[r2SCAN+rVV10] BaCa₂Sb₂ (P-3m1): energy of formation = -1.28 eV/atom
[r2SCAN] lithium orthogermanate (Li₄GeO₄) (C2/c): energy of formation = -2.07 eV/atom
[PBE] CeRe₂CuSi₂ (Cmcm): energy of formation = -0.52 eV/atom
[r2SCAN] SmRhBi (P-62m): energy of formation = -0.84 eV/atom
[r2SCAN] LiTlCu₂O₄ (P4₂/mmc): energy of formation = -0.91 eV/atom
[r2SCAN] ThMnGa₃ (P4₂/mmc): energy of formation = -0.50 eV/atom
[r2SCAN] LiAl₄ (F-43m): energy of formation = 0.22 eV/atom
[r2SCAN+rVV10] yttrium oxyhydroxide (YO(OH)) (P6₃mc): energy of formation = -2.74 eV/atom
[vdW-DF-cx] Bi2O2Se (I4/mmm): energy of formation = -1.06 eV/atom; vs expt.: formation enthalpy = -437.7 kJ/mol (298 K, temperature dependence of measured decomposition pressure)
[r2SCAN+rVV10] Co₂PdS₃ (P4₂/mmc): energy of formation = -0.47 eV/atom
[r2SCAN] CaRu₄O₈ (I4/m): energy of formation = -1.42 eV/atom
[r2SCAN] LuW (Pm-3m): energy of formation = 0.81 eV/atom
[r2SCAN+rVV10] wurtz-kesterite Ag₂CdSnS₄: energy of formation = -0.44 eV/atom; vs expt.: Ag2CdSnS4 (phase not stated): formation enthalpy = -383.3 kJ/mol, or -0.4966 eV/atom (298 K)
[r2SCAN] V₂RuN (P6₃/mmc): energy of formation = -0.80 eV/atom
[r2SCAN] Nb₃In (P4/mmm): energy of formation = -0.09 eV/atom
[r2SCAN+rVV10] K₂Mn₄As₃F (I-4m2): energy of formation = -1.00 eV/atom
[r2SCAN] C15 LaPt₂: energy of formation = -1.16 eV/atom
[vdW-DF3-opt2] Hg₂PtI₆ (P-1): energy of formation = -0.17 eV/atom
[HSEsol] KAuTe₂ (Pmmm): energy of formation = -0.51 eV/atom
[r2SCAN] EuRh₂Si₂ (I4/mmm): energy of formation = -1.07 eV/atom
[r2SCAN] ordered In₀.₅Al₀.₅N (Pmc2₁): energy of formation = -0.83 eV/atom
[PBE] rock-salt europium selenide: energy of formation = -2.06 eV/atom; vs expt.: formation enthalpy = -392.4 kJ/mol, or -2.033 eV/atom (rock-salt, 298 K)
[r2SCAN] SrTi₂O₂ (R-3m): energy of formation = -2.16 eV/atom
[rev-vdW-DF2] zirconium monochloride (ZrCl) (R-3m): energy of formation = -1.45 eV/atom; vs expt.: formation enthalpy = -63 kcal/mol (single crystal, 298.15 K)
[r2SCAN] CeRu₂B₂C (I4/mmm): energy of formation = -0.40 eV/atom
[r2SCAN+rVV10] CsAgC4Cl2 (P21/m): energy of formation = -0.72 eV/atom
[r2SCAN+U] V₅F₁₂ (C2/m): energy of formation = -3.07 eV/atom
[r2SCAN] LuCoB₄ (Cmmm): energy of formation = -0.63 eV/atom
[r2SCAN+rVV10] NaMo3O6 (P21/m): energy of formation = -2.05 eV/atom
[PBE] Ti₄SiTe₂ (I4/mcm): energy of formation = -0.72 eV/atom
[r2SCAN+rVV10] lanthanum diarsenide (LaAs₂) (P2₁/c): energy of formation = -1.25 eV/atom
[r2SCAN+rVV10] TlBeF₃ (Cm), non-spin-polarized: energy of formation = -2.88 eV/atom